{"formula": "Ba2CuTeO6", "sg": "C2/m", "xc": "r²SCAN+D3", "remark": "the highest of several in any direction; with HSE06's ε∞", "LO phonon frequency at Γ [cm⁻¹]": 732}
{"formula": "SrFe2As2", "sg": "I4/mmm", "xc": "DFT-PBEsol", "Fe spin moment [Bohr magnetons]": 0.00, "measured": "ordered moment 0.94 μB (for Fe)"}
{"formula": "LaIr3", "sg": "R-3m, #166", "xc": "vdW-DF2", "average volume per atom [Å³/atom]": 20.5}
{"formula": "NaVSi2O6", "sg": "C2/c, #15", "xc": "r²SCAN+D3", "lattice constant a [Å]": 9.617, "cell length b [Å]": 8.666, "cell parameter along the c axis [Å]": 5.271, "β [°]": 106.43, "measured": "a = 9.634, b = 8.741, c = 5.296 Å (on the paper's own axes)"}
{"formula": "rhombohedral potassium iodate", "xc": "r²SCAN+D4", "average volume per atom [Å³/atom]": 17.5, "measured": "KIO3 (P1): volume 17.76 Å³/atom (diffraction)"}
{"formula": "RuO2", "sg": "P42/mnm", "xc": "PBE0", "remark": "in its own antiferromagnetic order", "net spin moment [μ_B/atom]": 0.00}
{"formula": "BaNd2ZnO5", "sg": "I4/mcm, #140", "xc": "r²SCAN0", "remark": "of the electrons alone, at long wavelengths", "index of refraction": 1.99, "optical birefringence": 0.0170}
{"formula": "cadmium dichloride", "sg": "R-3m, #166", "xc": "DFT-PBEsol", "remark": "without LO-TO splitting", "highest optical phonon frequency at Γ [cm⁻¹]": 217}
{"formula": "BaTm2ZnO5", "sg": "Pnma, #62", "xc": "r²SCANh", "ΔEf [eV/atom]": -3.25}
{"formula": "Ba2ZnSi2O7", "sg": "C2/c, #15", "xc": "r²SCANh", "theoretical band gap Eg [eV]": 5.69}
{"formula": "h-lutetium manganite", "sg": "P63cm, #185", "xc": "DFT (r2SCAN)", "Mn spin moment [Bohr magnetons]": 3.18, "measured": "ordered moment 3.7 μB (hexagonal YMnO3 type, for Mn, neutron diffraction)"}
{"formula": "La4InSbS9", "sg": "P41212, #92", "case": "using the r²SCAN-relaxed structure", "xc": "HISS", "theoretical direct band gap [eV]": 3.61, "measured": "optical gap 2.07 eV"}
{"formula": "HgTe", "sg": "F-43m", "xc": "BLYP", "single-crystal elastic constant C33 [GPa]": 35.3, "single-crystal elastic constant C44 [GPa]": 16.9, "single-crystal elastic constant C66 [GPa]": 16.9, "measured": "C44 21.2 GPa (300 K)"}
{"formula": "perovskite potassium trifluoromagnesate", "sg": "Pm-3m, #221", "xc": "r²SCANh", "static dielectric constant ε0": 6.1, "measured": "static permittivity 5.39 (single crystal, infrared reflectivity at room temperature)"}
{"formula": "tetragonal TlInSe2", "sg": "I4/mcm", "xc": "vdW-DF2", "ΔEf [eV/atom]": -0.55}
{"formula": "Eu3In2P4", "sg": "Pnnm", "xc": "vdW-DF-cx", "Eu spin moment [Bohr magnetons]": 6.70}